DFT results

compound; symmetry; system; functional; result; experiment
RuIrCo3; -; thin (010)-oriented layer, slab thickness of about 7 Å, surface indexed in the ordered cell; DFT (PBEsol); "a-axis length 2.574 angstrom; b 12.69 angstrom; mean nearest-neighbour distance 2.447 angstrom; thickness t measured between outermost atomic centres 5.207 angstrom"; -
CdHgSSe; P3m1, trigonal; P on the S site (next to 4 Cd), on 1 of 9 sublattice sites; r2SCAN+rVV10; ΔE_sub 2.58 eV; -
UPdSb2; P4/nmm, tetragonal; Pb on the Sb site (4-fold site), on 1 of 16 sublattice sites; DFT (PBEsol); "near-Fermi-level density of states (DOS, window half-width ≈ 0.4 eV) 1.821 states/eV per atom; spin polarization ratio near the Fermi energy 1.60 %; total magnetic moment per cell 0.105 Bohr magnetons; largest local magnetic moment (spin contribution) 1.798 Bohr magnetons"; -
In3N2P; Imm2; (100) surface, 3.7 Å film; BEEF-vdW; calculated electronic band gap 1.36 eV; -
Sc4Ta2B3C; P1, triclinic; -; HSEsol; average volume per atom 15.5 Å3/atom; -
HfPt3Se8; C2/m, monoclinic; two-dimensional crystal, 2 ML; DFT (r2SCAN); ionization energy 5.50 eV; -
rock salt YTe; -; -; r2SCAN+SOC; average volume per atom 29.3 Å3/atom; volume = 28.57 Å³/atom (diffraction)
Sn3Se4; C2/m; (110) surface, 7.6 Å film; MS-B86bl; ionization energy 4.98 eV; -